Computed values

r2SCAN meta-GGA gives a (101) slab of Ca$_{5}$Ga$_{3}$ intermetallic [I4/mcm] (terminated by Ga over Ca and Ca) a work function of 3.2 eV.
r2SCAN meta-GGA gives a (111) slab of barium samarium rhenium oxide (Ba$_{2}$SmReO$_{6}$) [Fm$\bar{3}$m] (terminated by Sm over Ba) a work function of 2.7 eV.
r2SCAN meta-GGA gives a (10$\bar{1}$1) slab of indium gallium oxide (InGaO$_{2}$) [R$\bar{3}$m] (terminated by a half-occupied layer of In over O) a work function of 4.9 eV.
r2SCAN meta-GGA predicts that a (210) slab of Ta$_{4}$C$_{3}$N [Pm$\bar{3}$m] (terminated by TaN (out of Ta$_{2}$CN) over Ta$_{2}$C$_{2}$) has a work function of 3.4 eV.
r2SCAN meta-GGA gives the (10-11) surface of Sc2ZrO [P63/mmc] (ending in half a plane of O over Zr) a work function of 3.5 eV.
r2SCAN meta-GGA gives the (110) surface of YAg2CuF8 [P-1] (ending in F over F and 2 F) a work function of 6.9 eV.
r2SCAN meta-GGA gives a (10$\bar{1}$0) slab of ErPdTl intermetallic [P$\bar{6}$2m] (terminated by Tl over Pd) a work function of 4.3 eV.
r2SCAN meta-GGA gives a (100) slab of yttrium molybdenum carbide (Y$_{2}$Mo$_{2}$C$_{3}$) [C2/m] (terminated by C over Y) a work function of 4.9 eV.
r2SCAN meta-GGA gives a (0001) slab of dimolybdenum carbide (Mo$_{2}$C) [P$\bar{3}$1m] (terminated by 3 Mo over 2 C) a work function of 4.8 eV. As measured, Mo2C (phase not stated) has a work function of 4.74 eV.
r2SCAN+rVV10 predicts that a (103) slab of barium bismuth oxide (Ba$_{10}$Bi$_{4}$O$_{3}$) [I4/mmm] (terminated by a half-occupied layer of Ba over BaO) has a work function of 2.2 eV.
r2SCAN meta-GGA gives a (10$\bar{1}$1) slab of Laves phase Fe$_{3}$U$_{2}$Ge (terminated by a half-occupied layer of Ge over UFe) a work function of 3.0 eV.
r2SCAN meta-GGA gives a (20$\bar{1}$) slab of tantalum arsenide (Ta$_{3}$As) [C2/c] (terminated by Ta over As) a work function of 3.7 eV.
r2SCAN meta-GGA predicts that a (010) slab of Hf$_{3}$Mn$_{2}$Ga$_{6}$ intermetallic [Pmmn] (terminated by Ga over Hf) has a work function of 4.4 eV.
r2SCAN meta-GGA gives a (10$\bar{1}$0) slab of GdNiZn intermetallic [P$\bar{6}$2m] (terminated by a half-occupied layer of Zn over GdNiZn) a work function of 3.5 eV.
r2SCAN meta-GGA gives a (101) slab of SrPdSn$_{3}$ intermetallic [I4mm] (terminated by Sn over Pd) a work function of 4.5 eV.
r2SCAN meta-GGA gives the Ru2TbGe2 (001) surface [I4/mmm] (Ge-terminated, with 2 Ru beneath) a work function of 5.0 eV.
r2SCAN meta-GGA predicts that the (10-10) surface of PdPt3Cu2 [P-3m1] (ending in PtCu over PdPt) has a work function of 5.2 eV.
r2SCAN meta-GGA gives a (10$\bar{1}$1) slab of CePdTl intermetallic [P$\bar{6}$2m] (terminated by Ce over Tl) a work function of 2.8 eV.
r2SCAN meta-GGA predicts that a (111) slab of Heusler InAg$_{2}$Y (terminated by Y over Ag) has a work function of 2.8 eV.
r2SCAN meta-GGA gives a (114) slab of MgMnPd$_{6}$ intermetallic [I4mm] (terminated by MgMnPd$_{6}$ over MgMnPd$_{6}$) a work function of 4.7 eV.
r2SCAN meta-GGA predicts that the (010) surface of HfZr5N5 [C2/m] (ending in HfZr5N5 over HfZr5N5) has a work function of 2.6 eV.
r2SCAN meta-GGA gives a (10$\bar{1}$1) slab of lanthanum chromium germanide (LaCrGe$_{3}$) [P6$_{3}$/mmc] (terminated by a half-occupied layer of Cr over La) a work function of 3.2 eV.
r2SCAN meta-GGA predicts that a (10$\bar{1}$1) slab of BaPb3-type yttrium trialuminide (terminated by Y over Al) has a work function of 3.7 eV.
r2SCAN+rVV10 gives the (01-11) surface of hexagonal Ge2Sb2Te5 [P-3m1] (ending in Te over Ge) a work function of 4.6 eV. As measured, Ge2Sb2Te5 (metastable rock salt, Fm-3m) has a work function of 5.1 eV (film, (111) face, laser photoemission).